formula & space group & system & functional & volume [Å³/atom] & expt. \\
\hline
chalcopyrite CuBSe2 & I-42d & - & DFT (PBEsol) & 16.6 & - \\
AuAlSSe & I2$_1$2$_1$2$_1$ & - & HSE06 hybrid DFT & 22.4 & - \\
CsCl-type FeSi & - & at 9 GPa & r2SCAN meta-GGA & 9.8 & - \\
ScNb3Zr2 & P-62m & - & r2SCAN-L & 20.7 & - \\
V$_2$Pd$_2$C & R-3m & - & r2SCAN+D3(BJ)-ATM & 12.3 & - \\
GaAsSSe$_3$ & P1 & - & DFT (PBEsol) & 25.2 & - \\
PbCdSn$_2$Te$_4$ & P2/m & uniaxially strained by -2.4% along [001] & DFT (PBEsol) & 30.4 & - \\
ScTi$_2$N & Cmmm & - & r2SCAN+SOC & 15.1 & - \\
TaNbCo$_6$Al$_4$ & I4/mmm & (001) plane strained biaxially by -2.25% & HSEsol & 11.4 & - \\
TaAlRu$_4$ & F-43m & - & HISS & 14.7 & - \\
SrO$_2$ & P4$_2$/mnm & - & MACE-MPA-0 (machine-learned potential) & 16.4 & SrO2 (I4/mmm): volume = 13.76 Å³/atom (diffraction) \\
TaReS$_3$Te & P3m1 & - & rVV10 & 20.5 & - \\
dolomite-type SrMgC$_2$O$_6$ & - & - & r2SCAN meta-GGA & 11.5 & - \\
C$_2$HgN$_2$S$_2$ & C2/m & at 2 GPa & r2SCAN+rVV10+SOC & 17.4 & C2HgN2S2 (C2/m) at ambient pressure: volume = 20.12 Å³/atom (diffraction) \\
RbZnAs & P4/nmm & - & N12 & 26.3 & - \\
Y$_2$OS$_2$ & Ibam & - & mBEEF & 19.6 & Y2OS2 (P21/c): volume = 19.20 Å³/atom (293 K, diffraction) \\